Computed values

At the hybrid DFT (HSE06) level, MgNb2O6 (C2/m, no. 12) shows a V/N of 12.4 Å³ per atom. Measurements on MgNb2O6 (Pbcn) find a volume of 11.31 Å³/atom (diffraction).
At the DFT (LDA) level, Au2CuPSe4 (I-4, no. 82) shows a V/N of 22.0 Å³ per atom.